compound & symmetry & functional & remark & formation energy [eV/atom] & expt. \\
\hline
Nb2TaNa3O9 & Amm2 & PBEsol & - & -2.63 & - \\
MoTaCN & P3m1 & PET-OMat-S (machine-learned potential) & - & -0.45 & - \\
Hf3GeO8 & P-4m2 & MACE-MPA-0 (machine-learned potential) & - & -3.08 & - \\
RbCsGeI6 & F-43m & PBEsol & - & -0.98 & - \\
Sc2CdS4 thiospinel & - & PET-MAD-S 1.6+D3(BJ) (machine-learned potential) & - & -1.93 & - \\
InAlO3 & R3c & revTPSS & doubtful: it includes the strain energy of another functional's geometry & -2.31 & - \\
PdRu5Ge2Si & Amm2 & PBEsol & - & -0.15 & - \\
InCuAg & P3m1 & LDA & doubtful: it includes the strain energy of another functional's geometry & 0.13 & - \\
RuPt3SiGe3 & Pm & r2SCAN & - & -0.52 & - \\
AlGaPt8Y2 & Cmmm & r2SCAN & doubtful: it includes the strain energy of another functional's geometry & -1.01 & - \\
ZrAl2BaO6 & P4/mmm & SevenNet-l3i5 (machine-learned potential) & - & -2.84 & - \\
Sn2Ge2SSe3 & Pm & r2SCAN & doubtful: it includes the strain energy of another functional's geometry & -0.31 & - \\
1T-GeS2 & P-3m1 & LDA & - & -0.37 & GeS2 (P21/c): formation enthalpy = -125 kJ/mol (at 298 K, by fluorine bomb calorimetry) \\
Zn4SSe3 & P3m1 & PBEsol & - & -0.70 & - \\
CuRh & Cm & PBE & - & 0.06 & - \\
NbBiSr2O6 & Pmm2 & SevenNet-l3i5 (machine-learned potential) & - & -2.33 & - \\
Bi2Ag3Cs3 & P-6m2 & PET-OMAD-S (machine-learned potential) & - & 0.21 & - \\
TiNi6Ir2Si3 & Pm & PET-OMat-S (machine-learned potential) & - & -0.53 & - \\
GaAl7N8 & P4/mmm & PET-OMat-S (machine-learned potential) & - & -1.12 & - \\
InAgSeS & I2_12_12_1 & PBEsol+D3 & doubtful: it includes the strain energy of another functional's geometry & -0.42 & - \\
ReWSe2Te2 & P-6m2 & r2SCAN & doubtful: it includes the strain energy of another functional's geometry & -0.17 & - \\
chalcopyrite cadmium tin arsenide & - & PBE+D3(BJ) & - & -0.07 & formation enthalpy = -60.7 kJ/mol, or -0.157 eV/atom \\
LiSbS3 & R3c & vdW-DF-cx & doubtful: it includes the strain energy of another functional's geometry & -0.49 & - \\
NiMo4Zr3Hf6 & P6_3/mmc & PBE & - & -0.17 & - \\
In4AsSb3 & P-4m2 & WC & - & -0.09 & - \\
SnIn2Au3 & C2/m & PBE & doubtful: it includes the strain energy of another functional's geometry & -0.05 & - \\
tetragonal tungsten(VI) oxide & P4/nmm & r2SCAN+rVV10 & doubtful: it includes the strain energy of another functional's geometry & -2.31 & WO3 (P21/c): formation enthalpy = -842.9 kJ/mol \\
AgPdRb2F6 & Fm-3m & rev-vdW-DF2 & doubtful: it includes the strain energy of another functional's geometry & -2.01 & - \\
NiCr3Li4O8 & R-3m & LDA & not the ground state & -2.19 & - \\
NiCo2 & P4/nmm & PBEsol & - & 0.00 & - \\
AlGa2N2P & P3m1 & r2SCAN & - & -0.61 & - \\
Al6N3PAs2 & Cm & PBE+D3(BJ) & doubtful: it includes the strain energy of another functional's geometry & -0.67 & - \\